DFT results

At the DFT (PBEsol) level, a neutral H interstitial (H_i) in AlSb (P1) (supercell of 30 atoms) shows an average DOS within approximately ±0.4 eV of the Fermi level of 0.429 states/eV per atom. At the revPBE level, a neutral Cu vacancy (VCu) (site 3 of 3) in AuCuSn2 (R3) (supercell of 24 atoms) shows an average DOS within approximately ±0.4 eV of the Fermi level of 0.373 states/eV per atom. According to DFT (PBE), YTaSi2 (Pmc21) has an average DOS within approximately ±0.4 eV of the Fermi level of 0.339 states/eV per atom. At the DFT (r2SCAN) level, a neutral Hf vacancy (site 1 of 2) in Hf6C5 (C2/m) (33-atom cell) shows an average DOS within approximately ±0.4 eV of the Fermi level of 0.227 states/eV per atom. At the rSCAN level, an Au-on-Al substitution (AuAl) in HfAl2 (Fd-3m) (x_Au = 25%) shows an average DOS within approximately ±0.4 eV of the Fermi level of 0.588 states/eV per atom. At the DFT (LDA) level, CuAl7 (R-3m) shows an average DOS within approximately ±0.4 eV of the Fermi level of 0.366 states/eV per atom. According to PW91, TaP (P-6m2) (-1.2% biaxial strain in the (0001) plane) has an average DOS within approximately ±0.4 eV of the Fermi level of 0.175 states/eV per atom. At the DFT (r2SCAN) level, a Ta-on-Cr substitution (TaCr) in CrSi2 (I4/mmm) (site fraction 1/9) shows an average DOS within approximately ±0.4 eV of the Fermi level of 0.195 states/eV per atom. At the DFT (PBEsol) level, ScInZr2N4 (R3m) shows an average DOS within approximately ±0.4 eV of the Fermi level of 0.203 states/eV per atom. According to DFT (PBE), BaSrNbTiO6 (P4/nmm) has an average DOS within approximately ±0.4 eV of the Fermi level of 0.196 states/eV per atom. According to DFT (PBEsol), an As-on-Ge substitution (AsGe) in 312 MAX phase Ti3C2Ge (site fraction 1/8) has an average DOS within approximately ±0.4 eV of the Fermi level of 0.319 states/eV per atom. At the DFT (PBEsol) level, BaGa2Au3 (P-3m1) shows an average DOS within approximately ±0.4 eV of the Fermi level of 0.417 states/eV per atom. At the DFT (r2SCAN) level, a Sn-on-Sb substitution (SnSb) (next to 1 B) in In3B2AlSb6 (P2) (site fraction 1/12) shows an average DOS within approximately ±0.4 eV of the Fermi level of 0.155 states/eV per atom. According to DFT (PBE), a sheet of TaWS4 has an average DOS within approximately ±0.4 eV of the Fermi level of 0.406 states/eV per atom and an in-plane ⟨Y2D⟩ of 119.8 N/m. At the RPBE level, WMoGeSi3 (Cm) shows an average DOS within approximately ±0.4 eV of the Fermi level of 0.160 states/eV per atom. At the LAK level, a Mn-on-Ti substitution (MnTi) (site 6 of 8) in Ti4AlCN2 (P3m1) (x_Mn = 12.5%) (remark: doubtful) shows an average DOS within approximately ±0.4 eV of the Fermi level of 0.472 states/eV per atom. According to AM05, neutral Te on the Ti site (TeTi) in a sheet of TiSTe (with +3% equibiaxial in-plane strain applied to a 36-atom cell) has an average DOS within approximately ±0.4 eV of the Fermi level of 0.383 states/eV per atom. At the r2SCAN+rVV10 level, a F-on-O substitution (FO) (site 1 of 4) in CdSn5O6 (Pmm2) (site fraction 1/12) shows an average DOS within approximately ±0.4 eV of the Fermi level of 0.096 states/eV per atom. At the WC level, FeCo2Ni (P4/mmm) shows an average DOS within approximately ±0.4 eV of the Fermi level of 1.058 states/eV per atom, a spin polarization near EF of -31.74 % and a highest spin magnetic moment among all atomic sites of 2.590 μB. At the DFT (LDA) level, LiFeAs (P4/nmm) (remark: doubtful) shows an average DOS within approximately ±0.4 eV of the Fermi level of 0.588 states/eV per atom. According to DFT (PBE), NiO (Fm-3m) (remark: doubtful) has an average DOS within approximately ±0.4 eV of the Fermi level of 1.000 states/eV per atom. At the DFT (PBEsol) level, a neutral Ni vacancy (VNi) (site 2 of 2) in Ni3Sn (Pmmn) (supercell of 32 atoms) shows an average DOS within approximately ±0.4 eV of the Fermi level of 0.788 states/eV per atom. According to vdW-DF2, WGeSi (I4mm) has an average DOS within approximately ±0.4 eV of the Fermi level of 0.213 states/eV per atom. At the DFT (PBE) level, Hf4AlN3 (P63/mmc) shows an average DOS within approximately ±0.4 eV of the Fermi level of 0.243 states/eV per atom. At the DFT (PBEsol) level, a B-on-N substitution (BN) (next to 3 Hf and 3 Ti) in Hf2Ti3CN4 (R-3m) (x_B = 25%) shows an average DOS within approximately ±0.4 eV of the Fermi level of 0.352 states/eV per atom. According to DFT (r2SCAN), a Zn-on-Pd substitution (ZnPd) (12-fold site) in Pd5CdAs (P4/mmm) (x_Zn = 10%) has an average DOS within approximately ±0.4 eV of the Fermi level of 0.256 states/eV per atom. At the DFT (PBE) level, an O-on-N substitution (ON) in HfNbCN (P3m1) (site fraction 1/9) shows an average DOS within approximately ±0.4 eV of the Fermi level of 0.217 states/eV per atom. At the DFT (PBE) level, InGa2As2Sb (P3m1) shows an average DOS within approximately ±0.4 eV of the Fermi level of 0.030 states/eV per atom. At the PBE+D3(BJ) level, TaMo2SnSe4S4 (P3m1) shows an average DOS within approximately ±0.4 eV of the Fermi level of 0.323 states/eV per atom and an alloy formation enthalpy from the P-6m2 parent compounds TaMo2SnS8 and TaMo2SnSe8 of 3.336 meV per atom. According to DFT (PBEsol), C15 ZrFe2 (Fd-3m) has an average DOS within approximately ±0.4 eV of the Fermi level of 0.894 states/eV per atom, a spin polarization near EF of -13.44 % and a highest spin magnetic moment among all atomic sites of 1.832 μB. In experiments on ZrFe2 (Fd-3m), the ordered moment is 2.11 μB (for Fe, leaving out a diffuse negative magnetisation, at 4.2 K, by polarised neutron diffraction, on a single crystal). According to revPBE, TiN has an average DOS within approximately ±0.4 eV of the Fermi level of 0.395 states/eV per atom. According to DFT (PBE), a neutral Ni vacancy (VNi) (site 2 of 2) in CoNi3Si8 (Pmmm) (supercell of 24 atoms) has an average DOS within approximately ±0.4 eV of the Fermi level of 0.249 states/eV per atom.